DFT results

[r²SCAN] LaIrBeH2 (P63/mmc): ΔHf = -0.59 eV atom⁻¹
[r²SCAN] orthorhombic PtSi: ΔHf = -0.69 eV atom⁻¹; vs lab value: formation enthalpy -120 kJ/mol (298.15 K)